DFT results

According to GGA-PBE, wurtzite InP [P63mc] has a calculated bandgap energy of 0.52 eV. As measured, InP (P63mc) has a band gap of 1.42 eV (nanostructure, 300 K, photoluminescence). At the GGA-PBE level, hafnium titanium nitride (Hf2Ti3N5) [I4/mmm, tetragonal] (uniaxial strain ∥ [001]: +2.4%) shows a lattice parameter along the a axis of 3.095 Å, a lattice parameter c of 22.40 Å, a ρ of 8.833 g/cm3, a nearest-neighbor distance averaged over all atoms of 2.144 Å, a d_min(N–first shell) of 2.078 Å and a maximum distance from N to its first-shell neighbors of 2.415 Å. According to GGA-PBEsol, Cl1 Cs1 Cu1 I1 [P4/mmm, tetragonal] has a frequency of the lowest Γ-point optical mode (negative values denote imaginary frequencies) of -129.7 cm-1. At the PW91 level, C2 Ge1 Ti3 [P63/mmc, hexagonal] (remark: doubtful: the average over energy may be far from the value at the Fermi level itself, and can even change the other way) shows an electronic DOS in a window of about ±0.4 eV centered on the Fermi energy of 0.311 states/eV per atom. According to GGA-PBEsol, magnesium zinc oxide (MgZnO2) [P3m1, trigonal] (ordering with P3m1 symmetry, 12% of pairs unlike) has a ρ of 4.258 g/cm3, a nearest-neighbor distance averaged over all atoms of 1.973 Å, a lattice parameter along the a axis of 3.263 Å and a lattice parameter c of 20.59 Å. At the GGA-PBE level, MnCoFe6 [Pmm2] shows an electronic DOS in a window of about ±0.2 eV centered on the Fermi energy of 1.277 states/eV per atom. According to PET-OMat-S (machine-learned potential), F3 Fe2 O1 [Cmcm, orthorhombic] (remark: not the ground state) has a volume per atom of 12.1 Å^3/atom. At the HSE level, La2LuTaO7 [Cmmm] shows a calculated lowest direct band-gap energy E_dir of 4.441 eV. At the PET-OMat-S (machine-learned potential) level, the Co-Al-Pb compound Co2Al13Pb [Amm2, orthorhombic] shows a volume per atom of 16.5 Å^3/atom. According to r²SCAN, C1 Hf4 N3 [Cmmm, orthorhombic] (under biaxial strain of +3% in the (100) plane) has a maximum distance from Hf to its first-shell neighbors of 2.383 Å and a strain perpendicular to the (100) plane of -1.704 %. At the rev-vdW-DF2 level, Pb4 Se4 Sn1 Te1 [R3m, rhombohedral] shows a volume per atom of 29.9 Å^3/atom. At the WC level, strontium disilicide [P-3m1, trigonal] (remark: without LO-TO splitting) shows a highest phonon wavenumber at q = 0 (without LO–TO splitting) of 414 cm-1.